GFN1-xTB (tight binding) predicts that MoW7 (P-4m2) (+1% [110] uniaxial strain) has a strain energy of 0.833 meV/atom and a σ (uniaxial, tension positive) of 1.385 GPa.

In the lab, unstrained AlSb (F-43m) shows a Poisson's ratio of 0.26 (polycrystal, 298 K), a longitudinal speed of sound of 4.91 km/s, a transverse speed of sound of 2.84 km/s and a Debye temperature of 292 K. GGA-PBEsol gives wurtzite aluminum antimonide (using the GaSb cell parameters) an elastic constant C33 of 118.9 GPa, an elastic constant C44 of 22.01 GPa, a ν_VRH of 0.301, a longitudinal sound velocity v_l (polycrystalline) of 4.756 km s⁻¹, a v_t (polycrystal) of 2.538 km s⁻¹ and a θ_D from the mean sound velocity of 276.4 K.

GGA-PBEsol predicts that yttrium oxytelluride (Y2O2Te) (I4/mmm) (+2% biaxial strain parallel to (001), zero out-of-plane strain) has an effective mass of electrons of 1.70 mₑ.

B3LYP gives Al2NP (P3m1) a computed direct band gap of 0.797 eV.

GGA-PBE predicts that B2PSb (P3m1) has a computed direct band gap of 1.073 eV.

Measurements on SnO2 (rutile, P42/mnm) find a highest zone-centre phonon of 779.2 cm⁻¹ (powder, Raman). SevenNet-l3i5+D3(BJ) (machine-learned potential) predicts that SnO2 (P3121) (remark: without LO-TO splitting) has a highest optical phonon frequency at Γ of 719 cm⁻¹.

r2SCAN+D3(BJ) predicts that PtSn3S6Se2 (Cm) (at 1 GPa) has a maximum distance from Sn to its first-shell neighbors of 2.676 Å and a ΔV/V_0 of -3.118 %.

r2SCAN+rVV10 predicts that ReMo2TaS8 (P2/m) (at 1.5 GPa) has a density of states within about 0.4 eV of the Fermi energy of 0.531 states/eV per atom.

GGA-PBE gives a 2D sheet of niobium disulfide (NbS2) (biaxial strain ε_∥ = +6%) a WF of 6.4 eV.

r²SCAN predicts that PtCo3GeSi3 (R3) (remark: doubtful: it includes the strain energy of another functional's geometry) has a ΔE_f of -0.3 eV/atom.

rigid-ion Morse (force field) predicts that low quartz (silica) has a ΔE (vs. C2/c phase) of -45.68 meV/atom.

PET-OMAD-S (machine-learned potential) gives ZrTa4C5 (R-3m) (+1.5% biaxial strain in the (0001) plane) a strain energy of 7.033 meV/atom and a ⟨σ_∥⟩ (tension positive) of 6.699 GPa.

SevenNet-0 (machine-learned potential) predicts that Sn2GeSiO8 (Pmmm) has a ΔE_f of -1.8 eV/atom.

r²SCAN predicts that Sn6CuAu5 (P-3m1) (+1.6% equibiaxial strain in (0001)) has a lattice parameter along the a axis of 4.394 Å, a c lattice constant of 16.28 Å, a calculated density of 10.74 g/cm3, a ⟨d_NN⟩ of 2.768 Å, a shortest Au–neighbor distance in the first coordination shell of 2.562 Å and a maximum distance from Au to its first-shell neighbors of 2.904 Å.

GGA-PBEsol predicts that Y2O2Se (I4/mmm) has an arithmetic mean of the Voigt and Reuss shear moduli of 31.50 GPa, an E_Hill of 84.67 GPa, an elastic constant C11 of 205.7 GPa, an elastic constant C12 of 47.93 GPa and an elastic constant C13 of 39.90 GPa.

GGA-PBEsol predicts that a 2D sheet of W2NbS5Se (uniaxial strain ε_xx = +3%, x ∥ shortest lattice vector) (remark: doubtful) has a WF of 5.8 eV.

PBEsol+D3 gives ZnCdTe2 (R3m) an atomic volume of 31 Å³/atom.

GGA-PBEsol predicts that Ti3SrBa2O9 (Cmmm) (+3% biaxial strain parallel to (001), zero out-of-plane strain) has a ⟨d_NN⟩ of 2.167 Å, a shortest O–neighbor distance in the first coordination shell of 1.975 Å and a maximum distance from O to its first-shell neighbors of 2.061 Å.

GGA-PBE predicts that TiSi (Fm-3m) (remark: without LO-TO splitting) has a highest optical phonon frequency at Γ of 395 cm⁻¹.

When CaCO3 (Ama2) at ambient pressure is measured, the volume is 12.51 Å³/atom (293 K, diffraction). PET-OMat-S (machine-learned potential) gives vaterite calcium carbonate (Ama2 model) (at 5 GPa) an atomic volume of 12 Å³/atom.

PBE+D3 gives cesium strontium iodide (CsSrI3) (Pm-3m) a ΔE_f of -2.0 eV/atom.

GGA-PBEsol predicts that HfO2 (P42/nmc) (+0.8% biaxial strain in the (001) plane) has a strain energy of 2.423 meV/atom and a ⟨σ_∥⟩ (tension positive) of 4.811 GPa.

MACE-MPA-0 (machine-learned potential) gives B32 GaLi a lowest ω_opt(Γ) (< 0 if imaginary) of 152.3 cm⁻¹.

r2SCAN+D3(BJ) gives Janus SnSSe (-0.5% equibiaxial strain in (0001)) a computed direct band gap of 1.764 eV.

GGA-PBEsol predicts that Ru2Ba3O7 (I4/mmm) (+1% [001] uniaxial strain) has an atomic volume of 14 Å³/atom.

PBE+D3(BJ) predicts that InGaS2 (P-3m1) has an elastic constant C13 of 11.39 GPa, an elastic constant C33 of 38.36 GPa, an elastic constant C44 of 9.82 GPa and a ν_VRH of 0.256.

Measurements on Al2EuSi2 (P-3m1) find a saturation moment per atom of 1.4 μB (single crystal, in a saturating field, 2 K, SQUID magnetisation). r²SCAN gives Al2EuSi2 (P-3m1) a total magnetic moment per atom of 1.4 Bohr magnetons per atom.

PBE+D3(BJ) predicts that In2SeS (R3m) has a lattice parameter along the a axis of 3.957 Å, a c lattice constant of 24.51 Å, a calculated density of 5.105 g/cm3 and a ⟨d_NN⟩ of 2.598 Å.

GGA-PBEsol gives Sn4CuPdNi2 (P2/m) a calculated density of 8.851 g/cm3, a ⟨d_NN⟩ of 2.581 Å, a lattice parameter along the a axis of 5.140 Å, a unit cell dimension b of 4.018 Å, a c lattice constant of 6.924 Å and a lattice parameter β (conventional cell) of 90.12 degrees.

r²SCAN predicts that SnHf2SiO8 (I-4m2) (-4.5% biaxial strain parallel to (110), zero out-of-plane strain) has a strain energy of 87.91 meV/atom and a ⟨σ_∥⟩ (tension positive) of -28.48 GPa.

r2SCAN+rVV10 predicts that Ni3AlBi (P-6m2) (remark: doubtful: it includes the strain energy of another functional's geometry) has a ΔE_f of 0.0 eV/atom.

MACE-MPA-0 (machine-learned potential) gives NbTaN2 (P3m1) a ΔE_f of -1.1 eV/atom.